compound	space group	system	measured	method	remark	result
ordered IrGe0.5Si0.5	#129	-	-	LDA	-	density of states within about 0.2 eV of the Fermi energy 0.721 states/eV per atom
KFeSe2	#15	-	ordered moment = 3 μB (powder, for Fe, neutron diffraction)	PBEsol	-	maximum atom-resolved spin moment 2.691 μB
Ba6Bi3Se2	I4/mmm	-	-	r2SCAN	-	mean atomic volume 47 Å^3/atom
ZrCoGa5	#123	-	-	PBEsol+DMFT	-	largest long-lived d-shell local moment in the paramagnetic state 0.075 μB; maximum equal-time d-shell moment 1.341 μB; quasi-particle mass in units of the bare band mass 1.087
CuAgHgSiSe2Te2	#5	-	-	HSE06	-	density 6.229 g cm⁻³; avg. NN distance rNN 2.476 Å; lattice parameter along the a axis 8.546 Å; cell length b 11.72 Å; c 6.043 Å; conventional-cell β 134.3 deg
HfMo3Cr2N6	#156	-	-	MACE-MPA-0 (machine-learned potential)	-	mean atomic volume 10 Å^3/atom
HfVSeTe3	#6	-	-	r²SCAN+rVV10	-	bulk modulus B 32 GPa
HfSnS4	P-3m1	-	-	HSE06+D3(BJ)	-	calculated minimum vertical band gap 2.568 eV
LiTlO	#59	-	-	PBEsol	-	θD^el 167.0 K
Pd4AgAu2	#15	-	-	EAM (force field)	-	mean atomic volume 16 Å^3/atom
MgSn2As2	R-3m	-	-	PET-MAD-S 1.6 (machine-learned potential)	without LO-TO splitting	highest phonon wavenumber at q = 0 (without LO–TO splitting) 202 1/cm
TaTiRh2	#123	-	-	PET-OMat-S (machine-learned potential)	-	E_form -0.5 eV/atom
Sr2LaTaO6	#148	-	-	HSE06	-	single-crystal elastic constant C33 196.0 GPa; single-crystal elastic constant C44 43.63 GPa; Poisson's ratio (Hill) 0.325; polycrystalline longitudinal sound velocity 5.569 km/s; transverse wave speed cT in a polycrystalline solid 2.838 km/s; θD^el 382.2 K
LaPtIn4Ga2	#123	biaxially strained by +1.5% in the (001) plane	-	r2SCAN	-	density of states within about 0.2 eV of the Fermi energy 0.300 states/eV per atom; strain energy per atom 3.688 meV per atom; direction-averaged in-plane stress σip (positive for tension) 1.673 GPa
Au5Zn	#189	[0001] axis strained uniaxially by -1.5%	-	PBEsol	-	density of states within about 0.2 eV of the Fermi energy 0.275 states/eV per atom; strain energy per atom 1.204 meV per atom; uniaxial stress σ (positive in tension) -1.102 GPa
Ru2NiPtSi2	#123	-	-	SevenNet-l3i5 (machine-learned potential)	-	E_form -0.4 eV/atom
Ag2HgSiSeTe3	Cm	-	-	MACE-MPA-0+D3(BJ) (machine-learned potential)	-	mean atomic volume 30 Å^3/atom
YNb2Al4	#139	-	-	HSE06	-	bulk modulus B 122 GPa
Mn23Si6	#225	under 1.5 GPa pressure	-	r2SCAN	doubtful	single-crystal elastic constant C44 62.51 GPa; maximum atom-resolved spin moment 4.124 μB; Poisson's ratio (Hill) 0.274; polycrystalline longitudinal sound velocity 5.368 km/s; transverse wave speed cT in a polycrystalline solid 2.994 km/s; θD^el 410.3 K
NbCr3C4	#221	biaxially strained by -2% in the (001) plane	-	SCAN+rVV10	doubtful	mean atomic volume 9 Å^3/atom
ZrPdAuIn	#216	biaxially strained by -2% in the (111) plane	-	PBEsol	-	density of states within about 0.2 eV of the Fermi energy 0.432 states/eV per atom; average band velocity magnitude at EF 5.772 10⁵ m/s; strain energy per atom 12.96 meV per atom; direction-averaged in-plane stress σip (positive for tension) -5.457 GPa
NbMo2Pt2Ge6	#8	-	-	PET-OMat-S (machine-learned potential)	-	lowest optical-branch frequency at the BZ center (negative for an imaginary mode) 44.45 1/cm
ordered In0.8Ga0.2N	#87	[100] axis strained uniaxially by +0.8%	-	r2SCAN	-	strain energy per atom 0.502 meV per atom; uniaxial stress σ (positive in tension) 1.823 GPa
alpha-CTa2	#164	under 2.5 GPa pressure	CTa2 (Mo2C type, P-3m1) at ambient pressure: density = 15.05 g/cm³ (x-ray); CTa2 (P-3m1) at ambient pressure: a = 3.103, c = 4.938 Å (experimental value quoted from Bowman)	r2SCAN	-	lattice parameter along the a axis 3.104 Å; c 4.933 Å; density 15.09 g cm⁻³; avg. NN distance rNN 2.186 Å; minimum first-shell distance around Ta 2.186 Å; d_max from Ta to its first coordination shell 2.186 Å
MnO2	#58	-	MnO2 (P42/mnm): band gap = 0.26 eV (powder)	SCAN	-	calculated minimum vertical band gap 0.505 eV
ordered In0.5Ga0.5Se	#123	-	-	optPBE-vdW	-	density of states within about 0.2 eV of the Fermi energy 0.440 states/eV per atom; average band velocity magnitude at EF 7.436 10⁵ m/s; GH 17.01 GPa; VRH-averaged elastic modulus E 45.77 GPa; single-crystal elastic constant C11 68.54 GPa; single-crystal elastic constant C12 33.01 GPa
antifluorite Rb2O	Fm-3m	at 2 GPa	Rb2O (Fm-3m) at ambient pressure: volume = 25.52 Å³/atom (diffraction)	MACE-MPA-0 (machine-learned potential)	-	mean atomic volume 25 Å^3/atom
YScS	#129	-	-	PBEsol	-	E_form -1.2 eV/atom
Cu2SnTe3	#9	[001] axis strained uniaxially by -3%	-	LDA	-	density of states within about 0.4 eV of the Fermi energy 0.290 states/eV per atom
Pb4N2Se	Cmcm	-	-	mTASK	-	calculated band gap 0.0 eV
TaAu6Ni	#123	-	-	PET-OMat-S (machine-learned potential)	-	E_form 0.1 eV/atom
Y3N2	#166	-	-	r2SCAN	-	lattice parameter along the a axis 3.488 Å; c 26.37 Å; density 5.285 g cm⁻³; avg. NN distance rNN 2.398 Å